First-principles data

At the PBEsol+DMFT level, IrRhPt4Al4 in C2/m, monoclinic shows a largest long-lived d-shell local moment in the paramagnetic state of 0.016 μ_B, a largest instantaneous d-shell magnetic moment of 1.093 μ_B and an effective mass enhancement of 1.021.
According to DFT-PBEsol, stannite Cu2MnSnS4 (+1.5% (110) biaxial strain, out-of-plane dimension fixed) has a computed VBM–CBM gap of 0.00 eV. Measurements on unstrained Cu2MnSnS4 (stannite, I-42m) find a band gap of 1.59 eV (direct).
At the B3PW91 level, LaAlO3 in R-3, rhombohedral shows a computed minimum vertical band gap of 6.160 eV. Experimentally, LaAlO3 (R-3c) has a band gap of 5.6 eV (single crystal, optical measurement).
At the DFT (r2SCAN) level, BaWP3 in C2/m, monoclinic shows a crystallographic density D_x of 5.353 g cm⁻³, an average nearest-neighbor distance of 2.490 Å, a lattice parameter a of 16.65 Å, a unit cell dimension b of 4.325 Å, a c-axis lattice parameter of 7.177 Å and a cell angle beta (conventional cell) of 96.14 degrees.